SevenNet-l3i5 (machine-learned potential) run on Y2ScAlO6 in R-3, +1.6% uniaxial strain along [0001] finished: V/N = 11.8 Å³/atom
PET-OMat-S (machine-learned potential) run on Fe₄Pt₃Co in C2/m finished: V/N = 13.3 Å³/atom
PET-MAD-S 1.6 (machine-learned potential) run on BeZnSnGeP₄ in Aem2 finished: V/N = 20.1 Å³/atom
DFT (PBEsol) run on Cu₂NiSn in R3m, under an applied pressure of 2.5 GPa finished: V/N = 13.1 Å³/atom [experiment: Cu2NiSn (Fm-3m) at ambient pressure: volume = 13.26 Å³/atom (diffraction)]
r2SCAN meta-GGA run on SmIr₃B in Pm3̄m, ε_biax = -1.5% in the (001) plane finished: V/N = 14.9 Å³/atom
WC run on Pd₅S in C2/m finished: V/N = 14.5 Å³/atom
r2SCAN meta-GGA run on ordered Al₀.₅Ga₀.₅TaO₄ in Cm finished: V/N = 12.2 Å³/atom
DFT (PBEsol) run on IrAuCd2In2 in P4/mmm finished: V/N = 21.9 Å³/atom
DFT (PBEsol) run on MnFe₁₁Ag₄Pd₂Ni₂ in I4mm finished: V/N = 12.8 Å³/atom
r2SCAN meta-GGA run on Fe₁₁Si in Cmmm, ferromagnetic order (remark: doubtful) finished: V/N = 11.7 Å³/atom
DFT (PBEsol) run on Mg₂YbWO₆ in R3 finished: V/N = 11.0 Å³/atom
r2SCAN+D3(BJ) run on ReTi₂S₂Se₄ in P3m1 finished: V/N = 21.3 Å³/atom
DFT (PBEsol) run on ordered Ga₀.₈Al₀.₂P in I4̄m2 finished: V/N = 20.2 Å³/atom
PET-MAD-S 1.6 (machine-learned potential) run on Mg₂Pb₂ZnSe₅ in Imm2 finished: V/N = 30.3 Å³/atom
rev-vdW-DF2 run on Hf₂VS₆ in R3̄, under an applied pressure of 2 GPa finished: V/N = 19.3 Å³/atom
PBEsol+D3(BJ) run on TiO₂ in Fd3̄m finished: V/N = 23.9 Å³/atom [experiment: TiO2 (P42/mnm): volume = 10.39 Å³/atom (300 K, diffraction)]
vdW-DF-cx run on LaCuAuGe₂ in I4̄m2 finished: V/N = 19.4 Å³/atom
r2SCAN+rVV10 run on VNiCl₄I₂ in C2/m finished: V/N = 26.7 Å³/atom
TM run on Mg₄BC in P3m1 finished: V/N = 14.5 Å³/atom
DFT (PBEsol) run on Cu2HgGeSe3Te in Cm, +2.4% uniaxial strain along [010] finished: V/N = 24.3 Å³/atom
WC run on cubic perovskite BaVO₃, uniaxial strain ε = +3% along [111] finished: V/N = 12.2 Å³/atom
optB88-vdW run on fluorite-type PtSn2 in Fm-3m, -1.5% biaxial strain in the (111) plane finished: V/N = 23.2 Å³/atom [experiment: unstrained PtSn2 (Fm-3m): volume = 22.19 Å³/atom (diffraction)]
DFT (PBEsol) run on Ga8C4S2TeSe in Imm2 finished: V/N = 14.2 Å³/atom
PET-MAD-S 1.6 (machine-learned potential) run on IrAsTe in Pca2₁, uniaxial strain ε = -2.25% along [010] finished: V/N = 19.7 Å³/atom